Calculated properties

wurtzite GaAs in P63mc by HSE06@PBE => computed smallest direct gap 1.291 eV [measured: GaAs (cubic, F-43m): band gap 1.4 eV (298 K)]
Zn2SnGeO6 in R3, -4.5% biaxial strain in the (0001) plane by HSE06@PBE => computed smallest direct gap 3.099 eV
intermetallic CaMg2Bi2 in No. 164, under biaxial strain of +1% in the (0001) plane by GW (G₀W₀@PBE) => computed smallest direct gap 0.942 eV
GeSi2O6 in No. 5, +2.4% [001] uniaxial strain by LDA => computed smallest direct gap 4.702 eV
RbLaS2 in R-3m, +1.6% uniaxial strain along [0001], other dimensions held by HSE06@PBE => computed smallest direct gap 3.827 eV
defect chalcopyrite ZnIn2Se4, under biaxial strain of +1% in the (001) plane by HSE06+D3(BJ) => computed smallest direct gap 1.944 eV [measured: unstrained ZnIn2Se4 (thiogallate, I-4): smallest direct gap 1.82 eV (300 K, optical)]
ordered In0.25Ga0.25Al0.5N in No. 111 by HSE06@PBE => computed smallest direct gap 3.118 eV
ScInN2 in R-3m, +1.6% biaxial strain in the (0001) plane by HSE03 => computed smallest direct gap 3.278 eV
GeSnO3 in Amm2 by GW (G₀W₀@LDA) => computed smallest direct gap 3.638 eV
ordered Na0.5Li0.5Br in No. 123, lattice fixed to that of NaLiCl2 by HSE06 => computed smallest direct gap 6.528 eV
gamma-P3N5 in No. 44, under biaxial strain of +2.4% in the (001) plane by revTPSS => computed smallest direct gap 2.879 eV
BN in F-43m, -2% biaxial strain in the (001) plane by HSE06@PBE => computed smallest direct gap 10.53 eV [measured: BN (hexagonal (layered), P63/mmc): smallest direct gap 6.42 eV (film, 300 K, photocurrent excitation spectroscopy)]
W2Mo2SSe7 in Pm, +3% biaxial strain in the (001) plane by r²SCAN+rVV10 => computed smallest direct gap 1.133 eV
GeSi2N4 in No. 6, -1.5% [100] uniaxial strain by PBEsol => computed smallest direct gap 3.796 eV
cubic perovskite SrTiO3, +1.2% [110] uniaxial strain by r2SCAN => computed smallest direct gap 2.721 eV [measured: unstrained SrTiO3 (Pm-3m): smallest direct gap 3.85 eV (spectroscopic ellipsometry at room temperature)]
ordered Ga0.5Al0.5N in No. 31 by HSE06@PBE => computed smallest direct gap 4.029 eV
YSc4N5 in C2/m, +1% biaxial strain in the (001) plane by PBE0 => computed smallest direct gap 2.532 eV
ordered AlSe0.5S0.5 in No. 187, ε_biax = -2.25% in the (0001) plane, all other strains zero by GW (G₀W₀@PBE) => computed smallest direct gap 3.222 eV
indium scandium aluminum nitride (InScAlN3) in No. 156, lattice fixed to that of InGaAlN3 by PBE0 => computed smallest direct gap 3.285 eV
GeY3SbS7 in No. 156 by LDA => computed smallest direct gap 1.108 eV
gallium aluminum phosphide (GaAl2P3) in No. 21, under biaxial strain of -1% in the (010) plane by LDA => computed smallest direct gap 1.408 eV
ordered W0.25Mo0.75S1.5Se0.5 in No. 8 by HSE06@PBE => computed smallest direct gap 1.993 eV
AlBN2 in No. 156, ε_biax = -4.5% in the (0001) plane, all other strains zero by GW (G₀W₀@PBEsol) => computed smallest direct gap 6.637 eV
Mg3GeZn2O6 in P3m1, on the lattice of Mg3CdZn2O6 by PBEsol => computed smallest direct gap 1.349 eV
InGa2PAs2 in Imm2, -1% biaxial strain in the (001) plane by HSE06@PBE => computed smallest direct gap 1.107 eV
tetragonal BiOCl in No. 129, +1% [001] uniaxial strain by LDA => computed smallest direct gap 2.939 eV [measured: unstrained BiOCl (P4/nmm): smallest direct gap 3.5 eV (298 K, optical absorption)]
magnesium zinc oxide (MgZn2O3) in No. 8, ε_biax = +3.6% in the (100) plane, all other strains zero by r2SCAN => computed smallest direct gap 1.763 eV [measured: MgZn2O3 (alloy, P63mc): band gap 3.99 eV (film, optical transmission)]
MoSSe, sheet by PBEsol => computed smallest direct gap 1.618 eV
tungsten molybdenum oxide (W2MoO9) in No. 65 by r2SCAN => computed smallest direct gap 1.284 eV
barium hafnium titanium oxide (Ba3HfTi2O9) in No. 123 by PBE => computed smallest direct gap 1.914 eV
wurtzite AlAs in No. 186, under biaxial strain of -2% in the (10-10) plane by PBE0 => computed smallest direct gap 2.956 eV [measured: unstrained AlAs (zincblende, F-43m): smallest direct gap 3.14 eV (300 K, transmission)]
Al4AsSb3 in P3m1 by PBEsol => computed smallest direct gap 0.183 eV